Computed values

## Al2BiSbO8 [Immm]
vdW-DF-C09 results
volume: 11.1 Å³/atom

## fergusonite LaNbO4, +0.8% uniaxial strain along [001]
WC results
volume: 13.7 Å³/atom
lab value: unstrained LaNbO4 (C2/c): volume 13.95 Å³/atom (diffraction)

## WRu3 [Pmm2]
MACE-MPA-0 (machine-learned potential) results
volume: 14.5 Å³/atom

## InGa4PAs4 [R3m], +1.5% biaxial strain in the (0001) plane
PBEsol results
volume: 23.7 Å³/atom

## ZrSeH2 [R3m]
AM05 results
volume: 12.0 Å³/atom

## Zn4S2SeTe [C2/m]
r2SCAN results
volume: 19.0 Å³/atom

## Pb2TiNbO6 [P4/mmm]
CHGNet 0.3.0 (machine-learned potential) results
volume: 13.3 Å³/atom

## rhombohedral perovskite BiAlO3, +2.4% biaxial strain in the (11-20) plane
TM results
volume: 11.4 Å³/atom

## MgRh2NiC [P4/mmm]
HISS results
volume: 12.0 Å³/atom

## CdPt2In [Pmm2]
BLYP results
remark: doubtful
volume: 19.3 Å³/atom

## Sc2C [P-3m1]
PBEsol results
volume: 17.6 Å³/atom

## half-Heusler ZrNiGe, +3% biaxial strain in the (001) plane
LDA results
volume: 16.6 Å³/atom

## Ti3MoCu2 [P4/mmm]
HSEsol results
volume: 14.5 Å³/atom

## SrCaBr2 [R-3m], -3% uniaxial strain along [1-100]
HSE06 results
volume: 43.4 Å³/atom

## LaPtAs [P-6m2]
r2SCAN results
volume: 22.6 Å³/atom

## TiTa2Nb3 [P4/mmm]
r2SCAN results
volume: 17.9 Å³/atom

## RhGaS [Pmn21]
HSE06 results
volume: 16.1 Å³/atom

## BaCaTi2O6 [R3]
rigid-ion Morse (force field) results
volume: 13.6 Å³/atom

## Ga2In2Te5Se [Cm]
PET-OMat-S+D3(BJ) (machine-learned potential) results
volume: 30.5 Å³/atom

## BeOsPb [I4mm]
MACE-MPA-0 (machine-learned potential) results
volume: 16.5 Å³/atom

## Tl3AsSe3 [R3m], at 1.5 GPa
OFR2 results
volume: 27.0 Å³/atom
lab value: Tl3AsSe3 (R3m) at ambient pressure: volume 28.50 Å³/atom (diffraction)

## HfSiGe2O8 [Cmm2]
PET-MAD-S 1.6 (machine-learned potential) results
volume: 9.7 Å³/atom

## Al3PAs2 [I-4m2]
TPSS results
volume: 22.4 Å³/atom

## cubic perovskite RbZnF3 [Pm-3m]
r2SCAN results
volume: 13.9 Å³/atom
lab value: RbZnF3 (P63/mmc): volume 14.50 Å³/atom (diffraction)